Within PET-OMat-S (machine-learned potential), Mg6CuGa2 intermetallic (P-62m, #189) is found to have a bulk modulus of 50 GPa. magnesium titanium oxide (MgTiO3) (Cmc2_1, #36) was studied in MACE-MPA-0 (machine-learned potential) (remark: without LO-TO splitting), where its ω_max(Γ) equals 713 1/cm. In the lab, MgTiO3 (R-3) shows a highest zone-centre phonon of 714 cm⁻¹ (powder, 293 K, Raman spectroscopy).